formula  symmetry  case  theory  remark  result  observed
C10H9NO2  P21  at 1 GPa  LDA  -  calculated minimum vertical band gap 2.860 eV  -
As2S3  P2_1/m  at the lattice parameters of Sb2S3  r²SCAN+D4  -  calculated minimum vertical band gap 0.682 eV  unstrained As2S3 (phase not stated): smallest direct gap 2.9 eV (single crystal, 10 K, strong direct-transition edge, optical absorption)
B5Al2Sb7  I-4m2  -  r²SCAN  doubtful: the gap is so narrow that the bands may be crossed or inverted  calculated minimum vertical band gap 0.072 eV  -
C2H5N11O2  P-1  at 3 GPa  MS1  -  calculated minimum vertical band gap 2.114 eV  -
Li2MgCl2Br2  Cmmm  -  LDA  -  calculated minimum vertical band gap 4.954 eV  -
LiAcFeH6  P3m1  -  B3LYP  -  calculated minimum vertical band gap 3.129 eV  -
C3H6NSb  C2/c  pressurized to 3 GPa  BEEF-vdW  -  calculated minimum vertical band gap 3.412 eV  -
Ge4Se3Te  Pm  -1.6% strain applied along the [010] axis  HSE  -  calculated minimum vertical band gap 1.259 eV  -
anatase TiO2  -  (001)-plane biaxial strain: -3%  GW (G₀W₀@PBE)  -  calculated minimum vertical band gap 4.268 eV  unstrained TiO2 (anatase, I41/amd): smallest direct gap 3.98 eV (experiment quoted from earlier work)
C2H6N10O2  P-1  pressurized to 4.5 GPa  evGW0@r²SCAN  -  calculated minimum vertical band gap 5.803 eV  -
luzonite (Cu3AsS4)  -  (100)-plane biaxial strain: -1.2%  r²SCAN  doubtful: the gap is so narrow that the bands may be crossed or inverted  calculated minimum vertical band gap 0.169 eV  unstrained Cu3AsS4 (I-42m): band gap 1.2 eV
Pb4CdS3Se2  I4/mmm  +2.4% strain applied along the [001] axis  HSE  -  calculated minimum vertical band gap 1.137 eV; E_strain 2.860 meV per atom; σ (uniaxial, tension positive) 1.285 GPa  -
Ca3Lu3As2PS3  Cm  -  r²SCAN+D3(BJ)  -  calculated minimum vertical band gap 1.448 eV  -
wurtzite GeC  P63mc  -  LDA  -  calculated minimum vertical band gap 3.063 eV  -
In2Al4As5Bi  P3m1  (0001)-plane biaxial strain: -2.25%  r²SCANh  -  calculated minimum vertical band gap 0.649 eV  -
SnF4  I-43m  -  HSE06+D3  doubtful: two programs disagree under rev-vdW-DF2  calculated minimum vertical band gap 5.138 eV  -